- Ga2TeSe2 (P1): PET-OMat-S+D3(BJ) (machine-learned potential) volume 26.7 Å3/atom; vs measured: Ga2TeSe2 (I41md): volume 28.26 Å³/atom (diffraction)
- Au4Cu (I4/mmm): EAM (force field) volume 15.7 Å3/atom
- La4NiPt3Sn2 (Cm): GGA-PBEsol volume 23.8 Å3/atom
- Ca2CdPSb (Cmc21): r²SCAN volume 27.1 Å3/atom